Compound & Space group & Case & lab value & Method & Result \\
\hline
FrICl2 & R-3m & I-site Se (Se_I), 1 in every 8 substituted & - & HSE & calculated widest gap near the Fermi level 1.593 eV; net spin moment of the cell 1 μB; largest spin moment on one atom 0.504 μB \\
K5CoSeO2 & P4/mmm & neutral Se monovacancy (V_Se), supercell size: 36 atoms & - & r²SCAN+rVV10 & calculated widest gap near the Fermi level 0.321 eV; calculated gap between filled and empty levels 0.155 eV \\
cubic SrTiO3 & Pm-3m & Sc substituting for Sr, 1 in 8 & undoped SrTiO3 (perovskite, Pm-3m): band gap 3.25 eV (ellipsometry) & HSE & calculated widest gap near the Fermi level 3.375 eV; calculated gap between filled and empty levels 0.000 eV \\
RbMgAuTe2 & C2/m & neutral Rb antisite on the Au site (Rb_Au), supercell size: 30 atoms & - & LDA & calculated widest gap near the Fermi level 1.596 eV; calculated gap between filled and empty levels 1.596 eV \\
MgAgAs-type TiPtGe & - & Ti-site Rh (Rh_Ti), 1 in every 8 substituted & - & HSE & calculated widest gap near the Fermi level 0.285 eV; calculated gap between filled and empty levels 0.285 eV; net spin moment of the cell 1 μB; largest spin moment on one atom 0.689 μB \\
HfTiSnS6 & Cm & neutral F interstitial (F_i), supercell size: 27 atoms & - & rev-vdW-DF2 & calculated widest gap near the Fermi level 0.457 eV; calculated gap between filled and empty levels 0.000 eV \\
Sr3Al2MoO9 & P-3m1 & O-site N (N_O) (next to 1 Al and 1 Mo), 3.7% N doping & - & r²SCAN & calculated widest gap near the Fermi level 1.767 eV; calculated gap between filled and empty levels 0.000 eV \\
Cs2PoAt6 & Fm-3m & - & - & LDA & calculated widest gap near the Fermi level 0.372 eV; calculated gap between filled and empty levels 0.372 eV \\